{"formula": "GaAlO3", "sg": "R-3", "case": "(0001) surface, 17.9 Å film", "xc": "PBE0@PBE", "theoretical smallest direct gap [eV]": 6.086, "measured": "GaAlO3 (alloy, R-3c): band gap 6.45 eV (film, XPS energy-loss onset)"}
{"formula": "Ti₆CN₅", "sg": "P-1", "case": "neutral vacant Ti site (next to 6 N), 24-atom cell", "xc": "r2SCAN", "density of states within about 0.4 eV of the Fermi level [states/eV per atom]": 0.303}
{"formula": "Hf₂ZrS₃Se₃", "sg": "Cm", "case": "two-dimensional crystal, 1 layer", "xc": "PBE+D3(BJ)", "ionization energy [eV]": 5.73}
{"formula": "AgGaTe2", "sg": "I-42d", "case": "(110) surface, 4.5 Å film", "xc": "LDA", "remark": "doubtful: it includes the strain energy of another functional's geometry", "surface energy [J/m²]": 0.37}
{"formula": "ordered ZnS₀.₄Se₀.₆", "sg": "I-4m2", "case": "(100) slab, 6.0 Å film", "xc": "PBE+D4", "remark": "doubtful: it includes the strain energy of another functional's geometry", "surface energy [J/m²]": 0.60}
{"formula": "SrGaAl", "sg": "P-6m2", "case": "neutral native Al interstitial, 24-atom cell, from the pure elements", "xc": "SevenNet-0 (machine-learned potential)", "formation energy [eV]": 0.46}
{"formula": "CoCuAl2", "sg": "Cmme", "case": "(110) surface, 4.2 Å film", "xc": "PBE", "mean distance to the nearest neighbour [Å]": 2.425, "distance between the film's outermost nuclei [Å]": 2.344, "shortest distance between two atoms [Å]": 2.421}
{"formula": "ZnO", "case": "(10-10) film, about 11 Å thick, with Mg for the outermost Zn", "xc": "WC", "electron affinity [eV]": 3.78}
{"formula": "V2N", "sg": "I41/amd", "case": "(110) surface, 4.2 Å film", "xc": "WC", "density of states within about 0.2 eV of the Fermi level [states/eV per atom]": 1.163}
{"formula": "1T-hafnium disulphide", "sg": "P-3m1", "case": "two-dimensional crystal, 2 layers", "xc": "r2SCAN+D3(BJ)", "electron effective mass [electron masses]": 0.46}
{"formula": "wolframite-type scandium niobate", "case": "(001) slab, 10.1 Å film", "xc": "HSE06", "ionization energy [eV]": 7.74}
{"formula": "alpha-quartz silicon dioxide", "case": "(0001) slab, 7.3 Å film", "xc": "PBE", "ionization energy [eV]": 8.45, "measured": "SiO2 (amorphous): ionisation energy 9.4 eV"}
{"formula": "gallium (Ga)", "sg": "Cmce", "case": "(010) slab, 3.9 Å film", "xc": "LDA", "work function [eV]": 4.20, "measured": "Ga (Cmce): work function 4.1 eV"}
{"formula": "Fe2CoNiB2", "sg": "Fmm2", "xc": "PET-OMat-S (machine-learned potential)", "bulk modulus [GPa]": 229}
{"formula": "ordered Mg₀.₅Cd₀.₅F₂", "sg": "Cmmm", "case": "(100) slab, 10.4 Å film", "xc": "PET-MAD-S 1.6 (machine-learned potential)", "surface energy [J/m²]": 0.74}
{"formula": "TiVSi4", "sg": "Amm2", "case": "(010) surface, 3.5 Å film", "xc": "PBE", "density of states within about 0.2 eV of the Fermi level [states/eV per atom]": 1.355}
{"formula": "InGa2As3", "sg": "Imm2", "case": "(100) surface, 6.1 Å film", "xc": "SevenNet-0 (machine-learned potential)", "surface energy [J/m²]": 0.48}
{"formula": "YVAs₄", "sg": "Pmn2₁", "case": "(100) slab, 7.1 Å film", "xc": "LDA", "mean distance to the nearest neighbour [Å]": 2.511, "distance between the film's outermost nuclei [Å]": 6.151, "shortest distance between two atoms [Å]": 2.385}
{"formula": "InGaAl2Se6", "sg": "R3", "xc": "PBEsol", "bulk modulus [GPa]": 74}
{"formula": "Na₃Ag₂Cl₅", "sg": "R-3m", "xc": "PET-MAD-S 1.6 (machine-learned potential)", "shear modulus (Hill average) [GPa]": 12.51, "Young's modulus (Hill average) [GPa]": 33.49}
{"formula": "ordered W₀.₈Mo₀.₂N", "sg": "Amm2", "case": "Zr substitutional on W (site 3 of 4), 25% Zr", "xc": "r2SCAN+SOC", "density of states within about 0.4 eV of the Fermi level [states/eV per atom]": 0.407}
{"formula": "Sn₃PbSe₄", "sg": "Pm-3m", "xc": "LDA", "volume [Å³ per atom]": 25.9}
{"formula": "HfSiC2", "sg": "P3m1", "case": "Ga substituting for Si (site 1 of 2), 12.5% Ga", "xc": "PBE", "lattice constant a [Å]": 3.342, "lattice constant c [Å]": 11.09, "mean distance from the doped site to its 4 nearest neighbours [Å]": 2.109, "change in volume per atom [%]": 1.091}
{"formula": "NaCrSe₂", "sg": "R-3m", "xc": "r2SCAN", "remark": "doubtful: it includes the strain energy of another functional's geometry", "formation energy [eV per atom]": -1.10}
{"formula": "Ti₃Sn₂Sb₂", "sg": "C2/m", "case": "(100) slab, 13.1 Å film", "xc": "PET-OMat-S (machine-learned potential)", "surface energy [J/m²]": 1.26}
{"formula": "NbMoPt₄Si₆", "sg": "Pm", "case": "Co substitutional on Pt (site 3 of 4), 1 in 8", "xc": "PBEsol", "lattice constant a [Å]": 5.438, "lattice constant b [Å]": 3.505, "lattice constant c [Å]": 9.180, "mean distance from the doped site to its 5 nearest neighbours [Å]": 2.349, "change in volume per atom [%]": -1.428}
{"formula": "zinc-blende Si₀.₅Ge₀.₅", "case": "(110) slab, 5.9 Å film, hydrogen-capped", "xc": "r2SCAN", "ionization energy [eV]": 4.84}
{"formula": "Ti₂MoSi₆", "sg": "C222", "case": "neutral vacant Mo site, 36-atom cell", "xc": "optB88-vdW", "density of states within about 0.4 eV of the Fermi level [states/eV per atom]": 0.362}
{"formula": "GaSc₅N₆", "sg": "P-3m1", "case": "C substitutional on N (site 3 of 3), 16.7% C", "xc": "HSE06", "theoretical gap between filled and empty levels [eV]": 0.000}
{"formula": "ordered ZnSe₀.₆Te₀.₄", "sg": "Imm2", "xc": "PBEsol", "lowest optical phonon at the zone centre (negative if imaginary) [cm⁻¹]": 50.71}
{"formula": "MnBi₂Te₄", "sg": "R-3m", "case": "two-dimensional crystal, 2 layers", "xc": "PET-OMat-S+D3(BJ) (machine-learned potential)", "remark": "not the ground state", "cleavage energy [J/m²]": 0.41}
{"formula": "MgTaNbO₆", "sg": "P-42₁m", "case": "W substitutional on Nb, 1 in 4", "xc": "PBEsol", "substitution energy [eV]": 2.51}